Computed values

Compound, Space group, Case, observed, Method, Remark, Result
Ba₂Ni₅Ge₄, C2/m, "(100) face, 10.8 Å slab", -, DFT-r2SCAN, doubtful, DOS within ~0.2 eV of E_F 0.471 states/eV per atom
Na₂K₂HCl₃, I4/mmm, -, -, MACE-MPA-0 (machine-learned potential), doubtful: the cell and its end members may not have kept one structure, NaKCl₂–NaKH₂ mixing energy (P4/mmm endmembers as reference) 23.77 meV per atom
3C-Ag, -, -, "volume 17.05 Å³/atom (293 K, diffraction)", PET-OMat-S (machine-learned potential), -, volume 17.9 A^3/atom
WNbS₂Te₂, P3m1, -, -, rVV10, -, volume 23.3 A^3/atom
SnO₂, P6₃mc, "2D sheet, 5 ML", -, rev-vdW-DF2, -, electron band mass 0.27 m₀
AlInGa₂O₆, R3, -, -, DFT-PBEsol, -, volume 10.1 A^3/atom
PtTe₂, C2/m, -, "PtTe2 (P-3m1): plasma energy 3.43 eV (in the basal plane, 10 K, Drude-Lorentz fit to infrared conductivity)", PBE+D3(BJ), -, DOS within ~0.4 eV of E_F 0.386 states/eV per atom; orientationally averaged unscreened plasma frequency 4.960 eV; directionally averaged resistivity–mean free path product 15.28 10⁻¹⁶ Ω m²
ScTaS₆, Pm, "2D sheet, number of layers: 1", -, DFT-r2SCAN, doubtful: it includes the strain energy of another functional's geometry, formation enthalpy -1.12 eV per atom
CuGaAl, -, "(110) film, about 8 Å thick, with Si for the outermost Al", -, DFT-PBEsol, -, average distance from each atom to its closest neighbor 2.456 Å; distance between the outermost atomic planes 6.128 Å; distance from a substituted site to the nearest host atom in the film 2.410 Å
ordered Sn₀.₃₇₅Si₀.₁₂₅Ge₀.₅, Cm, "neutral point defect Vac_Sn (site 3 of 3), 32 atoms per supercell", -, DFT-r2SCAN, doubtful, net μ_spin per cell 0.369 Bohr magnetons; highest spin magnetic moment among all atomic sites 0.048 Bohr magnetons
zinc-blende Si₀.₅Ge₀.₅, F4̄3m, -, -, DFT-PBEsol, -, volume 21.4 A^3/atom
CoCuAl, F-43m, -, -, PET-OMat-S (machine-learned potential), -, formation enthalpy 0.20 eV per atom
wurtzite CdTe, P63mc, -, "CdTe (F-43m): formation enthalpy -92.5 kJ/mol (single crystal, 298 K)", DFT-PBEsol, -, formation enthalpy -0.37 eV per atom
BiSbSTe2, Pm, "(010) surface, 10.5 Å film", -, DFT (LDA), -, E_vac − E_VBM 5.04 eV
CuPt-ordered GaAs₀.₅Sb₀.₅, R3m, "neutral point defect Asᵢ, vs. pure elements, 28 atoms/cell", -, DFT-PBEsol, -, defect formation energy 2.42 eV
PtNiSi₂, P4mm, "point defect Au_Pt, 12.5% Au-doped", -, DFT-PBEsol, -, DOS within ~0.4 eV of E_F 0.304 states/eV per atom
Hf₂CSn MAX phase, -, -, -, PW91, doubtful, DOS within ~0.4 eV of E_F 0.363 states/eV per atom
NiTeSe, P3m1, "(112̄0) face, 7.4 Å slab", -, DFT-PBEsol, -, average distance from each atom to its closest neighbor 2.366 Å; slab thickness between the outermost nuclei 5.834 Å; shortest interatomic distance 2.294 Å
AlGa3P2As2, Pm, -, -, PET-OMAD-S (machine-learned potential), -, volume 21.4 A^3/atom
CuAl₅S₈ thiospinel, -, "neutral point defect Vac_Al (6-fold site), vs. pure elements, 28 atoms/cell", -, PBE+D3, doubtful: it includes the strain energy of another functional's geometry, defect formation energy 5.12 eV
ordered ZnS₀.₅Se₀.₅, P6₃mc, "point defect Al_Zn (next to 1 S and 3 Se), 1/16 substitution", -, DFT-r2SCAN, -, unit-cell parameter a 3.925 Å; c 12.79 Å; average bond length at the dopant site (4 nearest neighbors) 2.377 Å; ΔV/V (per-atom volumes) 1.054 %
Y₆Fe₃Cu, P3̄, -, -, DFT-PBEsol, -, theoretical density 5.901 g/cm3; average distance from each atom to its closest neighbor 2.734 Å; unit-cell parameter a 7.476 Å; c 4.444 Å; mean bond length at the Cu site for 2-fold coordination 2.222 Å; mean bond length at the Fe site for 2-fold coordination 2.707 Å
ScTiN₂, Pmmn, "neutral point defect Vac_N (next to 4 Sc and 2 Ti), 32 atoms per supercell", -, DFT-PBE, -, DOS within ~0.4 eV of E_F 0.318 states/eV per atom
GeSi₂, C2/m, "(001) face, H-passivated thin film, t = 22.5 Å", -, DFT (LDA), -, electron affinity (EA) 3.63 eV
rock-salt PbTe, Fm3̄m, -, "smallest direct gap 0.32 eV (rocksalt, 300 K, direct)", DFT-HSE06, -, computed minimum vertical band gap 1.031 eV
rock-salt LiH, -, "(110) face, 14.2 Å slab", -, DFT-r2SCAN, -, surface energy γ 0.79 J/m2
ordered GaTe₀.₅Se₀.₅, -, 2D sheet, -, PBE+D3(BJ), doubtful: it includes the strain energy of another functional's geometry, formation enthalpy -0.37 eV per atom
beta-Si₃N₄, -, "(0001) face, 7.3 Å slab", "bulk Si3N4 (c (cubic), Fd-3m): band gap 4.8 eV", PBEsol+D3(BJ), -, computed minimum vertical band gap 1.829 eV
Mn₂CoNi, P4/mmm, "(110) face, 4.0 Å slab", -, DFT-PBEsol, -, net magnetic moment μ 2.16 μB/atom
RuIrCo3, Cm, -, -, DFT (LDA), doubtful: it includes the strain energy of another functional's geometry, formation enthalpy 0.06 eV per atom
Pb2TeS, R-3m, "(11-20) surface, 8.9 Å film", -, WC, -, E_vac − E_VBM 4.80 eV
ordered Cd₀.₈Hg₀.₂Te, I4̄, "(100) face, 10.3 Å slab", -, DFT-PBEsol, -, E_vac − E_VBM 5.15 eV